orthorhombic CoMnSc [Amm2] (+1% (100) biaxial strain) was studied in DFT (PBE) (remark: doubtful), where its near-Fermi-level density of states (DOS, window half-width ≈ 0.4 eV) equals 1.117 states/eV per atom, its spin polarization near the Fermi level equals -1.61 %, its highest spin magnetic moment among all atomic sites equals 2.289 μB, its elastic strain energy equals 1.897 meV atom⁻¹ and its direction-averaged in-plane stress σip (positive for tension) equals 2.087 GPa.

In4As3P [P-43m] (+0.8% biaxial strain in the (001) plane) was studied in PET-OMat-S (machine-learned potential), where its mean atomic volume equals 29 Å3/atom.

CaB2I8 [P-3m1] was studied in vdW-DF, where its average electron effective mass equals 0.38 mₑ.

tetragonal ScPO4 (scandium orthophosphate) [I-4] was studied in DFT (PBEsol) (remark: doubtful), where its polycrystalline longitudinal elastic wave velocity vl equals 5.438 km s⁻¹.

SnPbSeTe [P4/mmm] (-1.5% uniaxial strain along [001]) was studied in DFT (PBEsol), where its cell parameter a equals 4.387 Å, its cell parameter along the c axis equals 6.138 Å, its mass per unit volume equals 7.486 g/cc, its average nearest-neighbor distance equals 3.069 Å, its shortest center-to-vertex distance in the Pb coordination polyhedron equals 3.069 Å and its d_max from Pb to its first coordination shell equals 3.102 Å.

hexagonal Mn3Ti2Si [P63/mmc] was studied in DFT (PBE), where its formation energy from the elements equals -0.5 eV atom⁻¹.

Within MACE-MPA-0 (machine-learned potential), tetragonal ordered MgSe0.25Te0.75 [P-4m2] is found to have an elastic tensor component C44 of 18.18 GPa, an isotropic Poisson ratio (VRH) of 0.346, a polycrystalline longitudinal elastic wave velocity vl of 3.990 km s⁻¹, a S-wave velocity of the polycrystalline material of 1.934 km s⁻¹ and a Debye characteristic temperature from elastic data of 203.2 K.

Within DFT (PBEsol), hcp Tc [P63/mmc] (at 10 GPa) is found to have a near-Fermi-level density of states (DOS, window half-width ≈ 0.2 eV) of 0.966 states/eV per atom, an avg. Fermi velocity vF of 5.576 10⁵ m/s and a Tm of 2742 K. Measurements on Tc (P63/mmc) at ambient pressure find a melting point of 2430 K (CRC Handbook value).

trigonal ordered VS0.5Se1.5 [P3m1] (-2% (0001) biaxial strain) was studied in PBE+D3(BJ), where its near-Fermi-level density of states (DOS, window half-width ≈ 0.2 eV) equals 0.459 states/eV per atom, its spin polarization near the Fermi level equals -11.33 %, its highest spin magnetic moment among all atomic sites equals 0.727 μB, its elastic strain energy equals 9.192 meV atom⁻¹ and its direction-averaged in-plane stress σip (positive for tension) equals -3.866 GPa.

B2 ZnTi was studied in DFT-LDA, where its bulk modulus B0 equals 139 GPa.

Within DFT-LDA, tetragonal RuNi [P4/mmm] is found to have a bulk modulus B0 of 314 GPa.

Within DFT (PBEsol), GaScN2 [P3m1] is found to have a calculated direct band gap of 2.274 eV.